Computed values

r²SCAN run on Ga2AlPAs2 (P3m1), at a pressure of 3 GPa finished: cell volume per atom = 21.2 Å³ per atom
r²SCAN run on Cd2Be4Se3Te3 (P3m1), ε_biax = +0.8% in the (0001) plane finished: cell volume per atom = 24.0 Å³ per atom
PET-OMAD-S (machine-learned potential) run on Ni2CuIn5 (Imm2), at a pressure of 16 GPa finished: cell volume per atom = 16.4 Å³ per atom
PET-OMat-S+D3(BJ) (machine-learned potential) run on C14H4S12 (P-1), at 6 GPa finished: cell volume per atom = 11.9 Å³ per atom [experimental value: C14H4S12 (P-1) at ambient pressure: volume 15.67 Å³/atom (292 K, diffraction)]
GGA-PBEsol run on Al2SnN (P63/mmc) finished: cell volume per atom = 15.1 Å³ per atom
r²SCAN run on Cd2Zn3Se3Te2 (Cm) finished: cell volume per atom = 27.3 Å³ per atom
PET-OMAD-S (machine-learned potential) run on Ta3Mo5 (Imm2) finished: cell volume per atom = 16.1 Å³ per atom
GGA-PBEsol run on LaCu2Ga2 (P4/nmm) finished: cell volume per atom = 17.8 Å³ per atom
rVV10 run on C6H8O4 (P1), at a pressure of 2 GPa finished: cell volume per atom = 8.0 Å³ per atom [experimental value: C6H8O4 (P1) at ambient pressure: volume 9.21 Å³/atom (293 K, diffraction)]
GGA-PBEsol run on SrMg3Ge8O20 (Pm) finished: cell volume per atom = 10.5 Å³ per atom
GGA-PBEsol run on Ca2ZnSO6 (R-3) finished: cell volume per atom = 10.1 Å³ per atom
GGA-PBEsol run on CoPd3Ni (Cm) finished: cell volume per atom = 13.1 Å³ per atom
GGA-PBEsol run on Cd5Cu (Cmmm) finished: cell volume per atom = 19.0 Å³ per atom
GGA-PBEsol run on Ni2Cu3 (Immm), ε_biax = +2% in the (100) plane finished: cell volume per atom = 11.2 Å³ per atom
SevenNet-l3i5 (machine-learned potential) run on TiW7 (P4/mmm) finished: cell volume per atom = 16.2 Å³ per atom
GGA-PBEsol run on chalcopyrite ZnSnSb2, +2.4% strain applied along the [110] axis finished: cell volume per atom = 31.4 Å³ per atom
r²SCAN run on HfRh (P4/mmm) finished: cell volume per atom = 17.1 Å³ per atom [experimental value: HfRh (Pm-3m): volume 16.80 Å³/atom (diffraction)]
HSE06+D3 run on CH4N2Se (P4/nmm), at a pressure of 1 GPa finished: cell volume per atom = 11.6 Å³ per atom
r²SCAN run on Ba2ScTaO6 (P4/mmm), -0.5% uniaxial strain along [001] finished: cell volume per atom = 14.0 Å³ per atom
LC-ωPBE run on KHF2 (R-3m) finished: cell volume per atom = 17.7 Å³ per atom [experimental value: KHF2 (I4/mcm): volume 13.68 Å³/atom (diffraction)]
MACE-MPA-0 (machine-learned potential) run on HfSeH2 (R3m) finished: cell volume per atom = 11.9 Å³ per atom
rMS-RPBEl run on Cd4Ag4Bi3Sb (I4mm) finished: cell volume per atom = 24.0 Å³ per atom
GGA-PBEsol run on ZnO (I4/m) finished: cell volume per atom = 14.1 Å³ per atom [experimental value: ZnO (P63mc): volume 11.90 Å³/atom (293 K, diffraction)]
rev-vdW-DF2 run on Sn2PtTe6 (P-3m1) finished: cell volume per atom = 29.0 Å³ per atom
r2SCAN+rVV10 run on C20H20F6O4PS12 (P-1) finished: cell volume per atom = 11.6 Å³ per atom [experimental value: volume 12.20 Å³/atom (293 K, diffraction)]
PET-MAD-S 1.6 (machine-learned potential) run on SnTe (F-43m) finished: cell volume per atom = 46.0 Å³ per atom [experimental value: SnTe (Fm-3m): volume 31.55 Å³/atom (diffraction)]
LDA+SOC run on hexagonal Y2O3 (P-3m1) finished: cell volume per atom = 12.9 Å³ per atom [experimental value: Y2O3 (Ia-3): volume 14.87 Å³/atom (diffraction)]
AM05 run on Sn2Te (P63/mmc) finished: cell volume per atom = 29.7 Å³ per atom
SevenNet-l3i5 (machine-learned potential) run on Cu4InGaAl2S8 (Amm2), +2% uniaxial strain along [100] finished: cell volume per atom = 19.6 Å³ per atom
rev-vdW-DF2 run on CdSbO2F (P21/m) finished: cell volume per atom = 15.7 Å³ per atom
PET-OMat-S (machine-learned potential) run on Y2Ni4In3 (P-3m1) finished: cell volume per atom = 18.1 Å³ per atom
rev-vdW-DF2 run on SrAg2SeTe (P3m1), ε_biax = +1.5% in the (10-10) plane finished: cell volume per atom = 27.8 Å³ per atom